Calculated properties

When CdO (Fm-3m) is calculated with DFT-PBEsol, the incompressibility is 147 GPa. In experiments on CdO (Fm-3m), the bulk modulus is 140 GPa.
We ran PET-MAD-S 1.6 (machine-learned potential) on Cu2 In2 S3 Se1 (C2) (remark: without LO-TO splitting) and found that its highest-frequency Γ mode without LO–TO splitting is 308 1/cm.
We ran DFT-PBE on Al1 N3 Sc2 (I4/mmm) (ε_biax = +2.4% in the (110) plane) and found that its V/N is 11 Å³/atom.
We ran DFT-PBEsol on NaCl-type LaAs (ε_biax = -2% in the (001) plane) (remark: doubtful) and found that its electronic density of states near the Fermi level (within about 0.2 eV) is 0.127 states/eV per atom.
We ran rev-vdW-DF2 on Ac1 Cl3 (P63/m) (fixed AcBr3 cell) and found that its harmonic average of the effective mass of holes over crystal directions is 1.881 m_e.
We ran DFT-PBEsol on Si4 Ti2 V1 Zr1 (Pmmm) and found that its maximum distance from Ti to its first-shell neighbors is 2.943 Å.
We ran DFT-PBEsol on Hf1 O8 Ti2 V1 (Pm) (uniaxial [100] strain of +1.6%) and found that its largest on-site spin moment is 0.734 μB, its ΔE vs. the undeformed cell is 1.209 meV per atom and its stress along the uniaxial loading direction (positive for tension) is 2.298 GPa.
We ran rev-vdW-DF2 on Fe1 Nb1 S4 (P-6m2) (ε_biax = +1.5% in the (0001) plane) and found that its electronic density of states near the Fermi level (within about 0.2 eV) is 0.721 states/eV per atom, its spin polarisation of the electronic states near the Fermi level is -17.17 %, its largest on-site spin moment is 1.519 μB, its ΔE vs. the undeformed cell is 4.543 meV per atom and its mean in-plane normal stress in the tension-positive convention is 2.789 GPa.
We ran PBE0@PBE on Li5Cl4Br (Immm) and found that its calculated E_g^dir is 7.669 eV.
When Cr2 S4 Ti1 (C2/m) is calculated with DFT-HSE06, the calculated band-gap energy is 0.0 eV.
We ran DFT-PBEsol on Al2 Mn6 Pt1 (P-62m) (at 10 GPa) (remark: doubtful) and found that its a is 6.826 Å, its cell length c is 2.521 Å, its mass per unit volume is 9.449 g/cm^3, its mean nearest-neighbor separation is 2.391 Å, its shortest Pt nearest-neighbour distance is 2.432 Å and its maximum distance from Pt to its first-shell neighbors is 2.521 Å.
When As2 Ca1 Ga2 (P21/c) is calculated with DFT-PBEsol, the calculated E_g^dir is 1.121 eV.
When In1 N1 (P-6m2) is calculated with GFN1-xTB (tight binding), the V/N is 15 Å³/atom. Experiment gives In1 N1 (P63mc) a volume of 15.39 Å³/atom (diffraction).
When SrMg2Bi2 (P-3m1) (-1.2% uniaxial strain along [11-20]) is calculated with DFT (LDA), the calculated band-gap energy is 0.6 eV.
When Fe1 S8 Ti4 (C2/m) is calculated with DFT-r2SCAN, the electronic density of states near the Fermi level (within about 0.4 eV) is 0.461 states/eV per atom.
When B2AlSb3 (Imm2) is calculated with vdW-DF, the effective mass of electrons is 0.32 m_e.
When Mo1 Nb1 (Cmmm) (ε_biax = +1.5% in the (100) plane) is calculated with TPSS, the calculated band-gap energy is 0.0 eV.
When Ba2 Fe1 Mn1 O6 (P4/mmm) (uniaxial [100] strain of -0.8%) is calculated with DFT-PBEsol, the V/N is 12 Å³/atom.
When CdZnSeTe (R3m) is calculated with DFT-r2SCAN (remark: without LO-TO splitting), the highest-frequency Γ mode without LO–TO splitting is 204 1/cm.
We ran AM05 on As1 Cu1 Se2 (I-42d) and found that its V/N is 25 Å³/atom.
We ran PBEsol+U on Cu1 O4 Se1 (Cmcm) and found that its largest on-site spin moment is 0.741 μB. When Cu1 O4 Se1 (Pnma) is measured, the ordered moment is 0.9 μB (for Cu, give or take 0.1, at 7.2 K, by neutron diffraction, on a powder).
We ran DFT-PBE on Mo1 Pd1 Si1 (F-43m) and found that its frequency of the lowest Γ-point optical mode (negative values denote imaginary frequencies) is 190.5 1/cm.
When Al2 Cd1 O6 Sn1 (P-3m1) (ε_biax = -0.75% in the (0001) plane) is calculated with r2SCAN+D3(BJ), the a is 3.130 Å, the cell length c is 13.62 Å, the mass per unit volume is 5.476 g/cm^3, the mean nearest-neighbor separation is 1.900 Å, the shortest Al nearest-neighbour distance is 1.693 Å and the maximum distance from Al to its first-shell neighbors is 1.875 Å.
We ran PBEsol+SOC on TaWNbP3 (Cm) and found that its electronic density of states near the Fermi level (within about 0.2 eV) is 0.357 states/eV per atom.